Computed values

According to PBE, InAl₅N₆ (space group R32, rhombohedral) has a volume of 10.9 Å³/atom.
According to PET-OMAD-S (machine-learned potential), In₃PAsSb (space group Imm2, orthorhombic) (biaxial ε∥ = +1.5%, (001) plane) has a volume of 29.6 Å³/atom.
According to MACE-MPA-0 (machine-learned potential), Zr₃TiS₈ (space group I4̄2m, tetragonal) has a volume of 20.8 Å³/atom.
According to PBEsol, W₄CrN₅ (space group I4/m, tetragonal) (pressurized to 3 GPa) has a volume of 9.8 Å³/atom.
At the SevenNet-0 (machine-learned potential) level, VTa₂NbO₈ (space group Cmm2, orthorhombic) (biaxial ε∥ = -1%, (001) plane) shows a volume of 12.0 Å³/atom.
At the PBE level, Er₂Fe₂AlSi₄ (space group Cmce, orthorhombic) shows a volume of 15.7 Å³/atom.
At the PET-MAD-S 1.6 (machine-learned potential) level, ZrHfSe4 (space group P-4m2) (at 0.5 GPa) shows a volume of 24.1 Å³/atom.
At the PET-OMat-S (machine-learned potential) level, SnSi5C6 (space group R3) (-2.25% uniaxial strain along [1-100]) shows a volume of 11.2 Å³/atom.
At the r2SCAN level, Mg₆Sb₃As (space group R3̄m, rhombohedral) (pressurized to 3 GPa) shows a volume of 25.9 Å³/atom.
At the PET-OMat-S (machine-learned potential) level, Pt3NiGeSi3 (space group Pm) shows a volume of 15.0 Å³/atom.
According to PBEsol, α-LiAlO2 (space group R-3m) (+1.2% biaxial strain in the (0001) plane) has a volume of 8.2 Å³/atom. When unstrained LiAlO2 (P41212) is measured, the volume is 10.52 Å³/atom (diffraction).
At the PBEsol level, Mg₃Zn₂S₅ (space group C2/m, monoclinic) shows a volume of 16.8 Å³/atom.
At the PBE level, Ti (space group P6/mmm, hexagonal) shows a volume of 17.1 Å³/atom. As measured, Ti (P63/mmc) has a volume of 17.66 Å³/atom (diffraction).
According to vdW-DF, Mg₂ZrTiO₆ (space group Fm3̄m, cubic) has a volume of 12.8 Å³/atom.
At the PET-OMat-S (machine-learned potential) level, LaNiSnH₂ (space group P6₃/mmc, hexagonal) (uniaxial strain ∥ [0001]: -1.5%) shows a volume of 14.6 Å³/atom.
At the PBE+U level, MgCdV2O7 (space group Ima2) shows a volume of 11.5 Å³/atom.
At the PBEsol level, TaCrC₂ (space group P4/mmm, tetragonal) (pressurized to 5 GPa) shows a volume of 9.8 Å³/atom.
According to PBE, CuGaW₂O₈ (space group P2, monoclinic) has a volume of 11.1 Å³/atom.
At the GFN1-xTB (tight binding) level, W4S5Se3 (space group Cm) (Cm order with 25% unlike pairs) shows a volume of 17.7 Å³/atom.
At the PBE level, 3R-CuRhO₂ shows a volume of 12.1 Å³/atom. When it is measured, the volume is 11.71 Å³/atom (diffraction).
At the PBE level, Sr₃ZrTi₂O₉ (space group P4/mmm, tetragonal) (biaxial ε∥ = +0.8%, (001) plane) shows a volume of 13.2 Å³/atom.
According to PET-OMat-S (machine-learned potential), LaFe3Si2 (space group P6/mmm) (remark: not the ground state) has a volume of 14.8 Å³/atom.
According to rigid-ion Morse (force field), MgCo₇O₈ (space group P3m1, trigonal) (remark: not the ground state) has a volume of 12.0 Å³/atom.
At the PBEsol level, TaNb₄N₅ (space group C2/m, monoclinic) shows a volume of 10.5 Å³/atom.
At the MACE-MPA-0 (machine-learned potential) level, AlCu (space group R3̄m, rhombohedral) shows a volume of 13.9 Å³/atom. As measured, AlCu (C2/m) has a volume of 14.03 Å³/atom (diffraction).
At the PBE+D3(BJ) level, TiSnS4 (space group P3m1) (-0.75% uniaxial strain along [11-20]) shows a volume of 20.6 Å³/atom.
At the LDA level, ZrSnSe₄ (space group P2/m, monoclinic) shows a volume of 24.4 Å³/atom.
According to PBEsol, NaSr₂SiCl (space group P4mm, tetragonal) has a volume of 42.0 Å³/atom.
According to r2SCAN, WTaCN (space group Pm) (+1.5% biaxial strain in the (001) plane) has a volume of 10.9 Å³/atom.
At the PBEsol level, HgFeAl₄O₈ (space group F4̄3m, cubic) shows a volume of 10.3 Å³/atom.
According to LDA, MgZnO₂ (space group P4/mmm, tetragonal) (biaxial ε∥ = -2.25%, (100) plane) has a volume of 8.9 Å³/atom.
At the PBEsol level, Pb₆Sn₂Se₃Te₅ (space group Amm2, orthorhombic) (biaxial ε∥ = +0.5%, (001) plane) shows a volume of 31.2 Å³/atom.